* cubic Zr3PS3 (I4132): DFT (r2SCAN) average electron effective mass 0.63 m_e
* Ti6PdAs2 (P-62m): DFT (r2SCAN) 450 nm reflectance 50 %, 550 nm reflectance 54 %, 633 nm reflectance 59 %, 650 nm reflectance 60 %
* hexagonal Zn2AuCa2As3 (P63/mmc): DFT (r2SCAN) volume 22 A^3/atom
* orthorhombic OsSrK2O5 (Immm): DFT (r2SCAN) magnitude of the Os spin magnetic moment with spin-orbit coupling 0.68 μ_B
* tetragonal Zn2PtTi2 (I4/mmm): DFT (r2SCAN) elastic stiffness C11 264 GPa, elastic stiffness C12 61.2 GPa, elastic stiffness C13 100 GPa, elastic stiffness C33 190 GPa, elastic stiffness C44 107 GPa, elastic stiffness C66 57.4 GPa
* La2PdCu3 (Pmm2): DFT (r2SCAN) resistivity × MFP, worst axis 16.8 ×10⁻¹⁶ Ω m²
* cubic GaAg7 (Fm-3m): DFT (r2SCAN) imaginary part of the interband dielectric function at 0.5 eV 85, imaginary part of the interband dielectric function at 0.75 eV 58, imaginary part of the interband dielectric function at 1 eV 42, imaginary part of the interband dielectric function at 1.25 eV 19, imaginary part of the interband dielectric function at 1.5 eV 12, imaginary part of the interband dielectric function at 2 eV 7.2
* monoclinic Ru3La2B5 (C2): DFT (r2SCAN) per-atom electron population of the occupied B(2p) states 2.3, E_F-referenced center of mass of the occupied B 2p partial DOS -4.21 eV
* RhPd (P3m1): DFT (r2SCAN) 450 nm reflectance 74 %, 550 nm reflectance 75 %, 633 nm reflectance 78 %, 650 nm reflectance 78 %
* InGe2TaO8 (I-4m2): hybrid DFT (HSE06) calculated minimum direct energy gap 5.36 eV, calculated electronic band gap E_g with SOC included 5.25 eV, calculated smallest same-k valence-to-conduction gap with SOC 5.36 eV
* tetragonal MgAgCs2F6 (P4/mmm): r²SCAN shifted to the HSE06 gap real part of the refractive index at 589 nm with the electric field perpendicular to c 3.27, refractive index along the c axis at 589 nm 1.62
* monoclinic Bi3AuNi (P21/m): r²SCAN+rVV10 optical dielectric constant (real part, 633 nm) -5.6, ε″(633 nm) 28
* monoclinic Y6SbP2Te3 (C2/m): r²SCAN+rVV10 Y 4d PDOS at E_F (states/eV/Y atom) 0.49, Sb 5s PDOS at E_F (states/eV/Sb atom) 0.004, Sb 5p PDOS at E_F (states/eV/Sb atom) 0.080, P 3p PDOS at E_F (states/eV/P atom) 0.039, Te 5s PDOS at E_F (states/eV/Te atom) 0.003, Te 5p PDOS at E_F (states/eV/Te atom) 0.063
* tetragonal Mo9W (P4/mmm): DFT (r2SCAN) 450 nm reflectance 60 %, 550 nm reflectance 59 %, 633 nm reflectance 59 %, 650 nm reflectance 59 %
* In4SnSe7 (Pc): r²SCAN+rVV10 tin electric field gradient (V_zz) -12.7 ×10²¹ V/m², Sn quadrupolar asymmetry parameter η_Q 0.50
* hexagonal AlNi3Mg2 (P63/mmc): DFT (r2SCAN) abs(C_Q) for Ni 17.3 MHz, highest zero-field quadrupole resonance frequency of the Ni nuclei 9.23 MHz, aluminum electric field gradient (V_zz) -3.23 ×10²¹ V/m², Al quadrupolar asymmetry parameter η_Q 0.00, abs(C_Q) for Al 11.4 MHz, highest zero-field quadrupole resonance frequency of the Al nuclei 3.43 MHz
* Y2IrPt3Ge4 (P-4m2): DFT (r2SCAN) mean Bader atomic volume of yttrium 15.2 Å^3, mean Bader atomic volume of iridium 20.9 Å^3, mean Bader atomic volume of platinum 22.9 Å^3, mean Bader atomic volume of germanium 15.2 Å^3
* Na2DySbTe4 (P2/m): r²SCAN+rVV10 shifted to the HSE06 gap refractive index at 589 nm nearly normal to the ab plane 3.65, refractive index for 589 nm light polarised at an angle of 4° to the a-axis 4.92, refractive index along the b axis at 589 nm 5.09
* tetragonal PtFe2CrN (P4/mmm): DFT (r2SCAN) (remark: metallic, and in good metals electrons carry most of the heat) bulk/shear modulus ratio 2.63, speed of longitudinal sound waves 5.12 km s⁻¹, shear sound velocity 2.57 km s⁻¹, mean acoustic wave velocity 2.89 km s⁻¹, Debye temperature 377 K, amorphous limit of the lattice thermal conductivity 1.1 W/(m·K)
* Cr2N (Pbcn): DFT (r2SCAN) Cr 3d PDOS at E_F (states/eV/Cr atom) 0.20, N 2p PDOS at E_F (states/eV/N atom) 0.025
* monoclinic Al(OH)2Br·2H2O (C2/c): r²SCAN+rVV10 volume 11 A^3/atom [experimental value: volume 10.96 Å³/atom (296 K, diffraction)]
* monoclinic Pt2NiMg8 (C2/m): DFT (r2SCAN) 450 nm reflectance 69 %, 550 nm reflectance 71 %, 633 nm reflectance 71 %, 650 nm reflectance 71 %
* monoclinic NbTa (P21/m): DFT (r2SCAN) ΔH_f 0.0 eV per atom
* orthorhombic Tm2PbSe4 (Pnma): r²SCAN+rVV10 lead electric field gradient (V_zz) -4.66 ×10²¹ V/m², Pb quadrupolar asymmetry parameter η_Q 0.78